First-principles data

SevenNet-l3i5 (machine-learned potential) gives Ba3Hf2O9Zr (P4/mmm) a volume of 15.0 A^3/atom. LDA gives STe4Zn5 (R3m) a volume of 25.6 A^3/atom. r2SCAN gives Li3N (P6/mmm) (+1% biaxial strain in the (0001) plane, other dimensions held) a hole eff. mass (directional harmonic avg.) of 1.367 m_e, an elastic strain energy of 0.597 meV atom⁻¹ and an avg. in-plane stress (+ = tension) of 1.735 GPa. TPSS predicts that AgAu2 (Cmmm) has a volume of 17.8 A^3/atom. PET-OMAD-S (machine-learned potential) predicts that rock salt lithium hydride has a volume of 7.8 A^3/atom. Experimentally, it has a volume of 8.16 Å³/atom (diffraction). PBEsol gives CCrNTi (R3m) (under biaxial strain of -3% in the (0001) plane) (remark: doubtful) a magnetic moment of 0.16 μB/atom. revTPSS predicts that aluminum tantalate (P-4m2) has a calculated bandgap energy of 3.03 eV. PET-OMat-S (machine-learned potential) gives Co4Hf3Ni2Si6 (C2/m) a Debye temperature ΘD from the average sound velocity of 436.9 K. HSE06 predicts that O8TaTi3 (P2/m) has a calculated bandgap energy of 0.00 eV. PBE gives strontium titanate (Amm2) (under uniaxial strain of +1.6% in the [100] direction) (remark: doubtful: the cell may not be fully relaxed) a calculated bandgap energy of 1.87 eV. When unstrained SrTiO3 (Pm-3m) is measured, the band gap is 3.2 eV (powder, photoelectrochemical photocurrent spectrum). PBEsol gives an atomically thin sheet of MoO4Ta (+0.75% equibiaxial in-plane strain) a work function φ of 7.28 eV. PBEsol gives molybdenum diphosphide (C2/m) (under uniaxial strain of +1% in the [010] direction) a longest center-to-vertex distance in the P coordination polyhedron of 2.752 Å and an average strain perpendicular to the loading direction of -0.164 %. PBE gives C2NbTa (R-3m) (under biaxial strain of +2.4% in the (0001) plane) a volume of 11.6 A^3/atom. MACE-MPA-0+D3(BJ) (machine-learned potential) predicts that hexagonal-diamond germanium (P63/mmc) (under biaxial strain of -0.8% in the (10-10) plane) has an elastic strain energy of 1.596 meV atom⁻¹ and an avg. in-plane stress (+ = tension) of -1.405 GPa. PBE gives Li2NbO6Ta (P4/m) a hole eff. mass (directional harmonic avg.) of 1.792 m_e. PBE predicts that GaAl3N4 (P-43m) (-2% biaxial strain in the (001) plane) has a lowest zone-centre optic mode frequency (negative when imaginary) of 241.8 cm-1 and an average ε∞ of 4.870.